| Formula | Symmetry | Case | Theory | Remark | Result | experiment |
|---|---|---|---|---|---|---|
| Ti2MoC2Si | P63mc | - | r2SCAN | - | N(E) within ~0.4 eV of E_F 0.345 states/eV per atom | - |
| kesterite copper zinc tin selenide | I-4 | uniaxial [001] strain of -3% | r2SCAN+D3(BJ) | - | atomic volume 23 A^3/atom | unstrained Cu2ZnSnSe4 (I-42m): volume 22.93 Å³/atom (diffraction) |
| Ba2SrCaS4 | P2/m | - | PBEsol | - | K_0 51 GPa | - |
| Ga3AlN3Sb | P3m1 | - | PBEsol | - | formation energy from the elements -0.3 eV/atom | - |
| cesium lithium arsenide (CsLi2As) | R-3m | - | AM05 | - | hole conductivity effective mass (directional harmonic mean) 0.358 m_e | - |
| calcium gold fluoride (CaAuF5) | P-1 | +0.5% (001) biaxial strain | PBEsol | without LO-TO splitting | highest-frequency Γ mode without LO–TO splitting 598 cm-1 | - |
| intermetallic RhZn2Ga | P63/mmc | - | PBEsol | - | atomic volume 15 A^3/atom | - |
| Hg2Tl4ClF3 | C222 | - | PBEsol | - | formation energy from the elements -1.1 eV/atom | - |
| Heusler FeCo2Ge | - | - | MS-PBEl | - | atomic volume 12 A^3/atom | - |
| Sr2CoZnO2Se2 | P3m1 | uniaxial [11-20] strain of -1.5% | PBEsol | not the ground state | lowest zone-centre optic mode frequency (negative when imaginary) 56.80 cm-1 | - |
| MoSeTe | P63mc | - | rVV10 | without LO-TO splitting | highest-frequency Γ mode without LO–TO splitting 267 cm-1 | - |
| Pt5Pd3 | R-3m | - | PBEsol | - | formation energy from the elements 0.0 eV/atom | - |
| Zn5S2SeTe2 | Cm | +2% (001) biaxial strain | SevenNet-0 (machine-learned potential) | without LO-TO splitting | highest-frequency Γ mode without LO–TO splitting 252 cm-1 | - |
| SnGeS4 | P-42c | - | PET-OMat-S (machine-learned potential) | - | formation energy from the elements -0.3 eV/atom | - |
| In3AlAs3Sb | R3m | - | PET-MAD-S 1.6 (machine-learned potential) | - | K_0 54 GPa | - |
| Pb2Cd3STe4 | R3m | - | DSH | - | computed E_g (direct) 2.258 eV | - |
| lithium magnesium zinc hydride (Li2MgZnH6) | R3 | at 12 GPa | HSE06 | - | atomic volume 7 A^3/atom | - |
| half-Heusler NbIrGe | - | - | PBEsol | - | K_0 208 GPa | - |
| Au3Sn6BiSb2 | C2/m | -0.75% uniaxial strain along [001] | PBEsol | - | atomic volume 25 A^3/atom | - |
| intermetallic Ir2PtRhAl2 | P4mm | - | HSE06 | doubtful | N(E) within ~0.4 eV of E_F 0.463 states/eV per atom | - |
| GaNbO4 (gallium orthoniobate) | F-43m | - | PBEsol | doubtful | electron effective mass m* 0.89 m_e | - |
| Cs2SiS3 | C2/m | - | HSE06 | - | computed bandgap energy 4.0 eV | - |
| Ba4Te3O | Pm-3m | - | PBEsol | - | transverse wave speed c_T in a polycrystalline solid 1.969 km s⁻¹; θ_D from the mean sound velocity 193.7 K | - |
| HfTiSe4 | P2/m | at 4 GPa | HSE06+D3(BJ) | - | computed bandgap energy 0.0 eV | - |
| Ca6Te2S3Se | C2 | - | r2SCAN | doubtful | electron effective mass m* 0.41 m_e | - |
| intermetallic Mo2IrRh | Cmmm | - | PBEsol | - | VRH Poisson's ratio 0.262; longitudinal sound speed in the polycrystalline material 6.315 km s⁻¹; transverse wave speed c_T in a polycrystalline solid 3.587 km s⁻¹; θ_D from the mean sound velocity 487.9 K | - |
| intermetallic MgHfIrIn | F-43m | - | PBEsol+D3(BJ)-ATM | without LO-TO splitting | highest-frequency Γ mode without LO–TO splitting 301 cm-1 | - |
| intermetallic AuInAg | R-3m | - | MACE-MPA-0 (machine-learned potential) | - | elastic stiffness c11 82.37 GPa; elastic stiffness c12 58.35 GPa; elastic stiffness c13 44.71 GPa; elastic stiffness c33 49.49 GPa; elastic stiffness c44 -5.76 GPa | - |
| In2Te3 | I41md | - | r2SCAN | - | lowest zone-centre optic mode frequency (negative when imaginary) 26.68 cm-1 | - |
| Mg2RuIn3 | R-3m | - | HISS | - | N(E) within ~0.4 eV of E_F 0.312 states/eV per atom; isotropic shear modulus μ (Hill approximation) 37.45 GPa; isotropic Young's modulus in the Voigt–Reuss–Hill (VRH) scheme 97.61 GPa; elastic stiffness c11 109.8 GPa; elastic stiffness c12 59.31 GPa; elastic stiffness c13 59.85 GPa | - |
| Ga4PAs3 | P-4m2 | - | r2SCAN | - | isotropic shear modulus μ (Hill approximation) 49.92 GPa; isotropic Young's modulus in the Voigt–Reuss–Hill (VRH) scheme 123.1 GPa; elastic stiffness c11 152.3 GPa; elastic stiffness c12 25.07 GPa; elastic stiffness c13 53.54 GPa | - |
| intermetallic V5Al | P4/mmm | - | PBEsol+DMFT | - | highest long-lived on-site d-electron moment in the paramagnetic (PM) phase 0.280 Bohr magnetons; highest instantaneous on-site magnetic moment of the d electrons 1.946 Bohr magnetons; mass enhancement factor 1.295 | - |